Simulation summary

DFT-PBEsol gives LiNbSe$_3$ in No. 167 (pressure: 4 GPa) a mean atomic volume of 21 Å^3/atom.

DFT-PBEsol gives AuInN2 in R-3m a mean atomic volume of 12 Å^3/atom.

PET-OMat-S (machine-learned potential) predicts that WTi$_3$Si$_3$Ge in No. 6 has a mean atomic volume of 15 Å^3/atom.

MACE-MPA-0 (machine-learned potential) predicts that Na$_2$Zn$_3$Te$_4$ in No. 215 has a mean atomic volume of 31 Å^3/atom.

PET-OMAD-S (machine-learned potential) predicts that CdZnGa$_4$O$_8$ in No. 216 (uniaxial strain ∥ [001]: +1%) has a mean atomic volume of 11 Å^3/atom.

DFT (LDA) gives SnSi7 in P-43m (+1% biaxial strain in the (001) plane) a mean atomic volume of 22 Å^3/atom.

DFT-PBEsol predicts that CoFe in No. 166 has a mean atomic volume of 11 Å^3/atom. Experiment gives CoFe (Pm-3m) a volume of 11.66 Å³/atom (diffraction).

RPBE predicts that ordered In$_{0.75}$Al$_{0.25}$P in No. 47 has a mean atomic volume of 22 Å^3/atom.

PET-OMat-S (machine-learned potential) gives LiPS$_3$ in No. 12 a mean atomic volume of 22 Å^3/atom. As measured, it has a volume of 20.67 Å³/atom (diffraction).

vdW-DF gives CrSBr in No. 59 a mean atomic volume of 24 Å^3/atom.

DFT (LDA) gives MnO in I-4m2 a mean atomic volume of 11 Å^3/atom. In the lab, MnO (Fm-3m) shows a volume of 10.96 Å³/atom (diffraction).

SevenNet-l3i5 (machine-learned potential) predicts that PdSn$_4$ in No. 68 (uniaxial strain ∥ [001]: -1.5%) has a mean atomic volume of 25 Å^3/atom. Experimentally, unstrained PdSn4 (Ccce) has a volume of 23.55 Å³/atom (diffraction).

DFT (LDA) predicts that ordered ZnS$_{0.5}$Se$_{0.5}$ in No. 156 has a mean atomic volume of 21 Å^3/atom.

PBE+D3(BJ) predicts that CuSbS$_2$ in No. 62 has a mean atomic volume of 20 Å^3/atom. When it is measured, the volume is 20.69 Å³/atom (diffraction).

LAK predicts that cubic RbMgF$_3$ has a mean atomic volume of 13 Å^3/atom.

DFT-r2SCAN predicts that cubic K$_2$SiF$_6$ (uniaxial strain ∥ [111]: +1.5%) has a mean atomic volume of 15 Å^3/atom. Measurements on unstrained K2SiF6 (Fm-3m) find a volume of 14.95 Å³/atom (298 K, diffraction).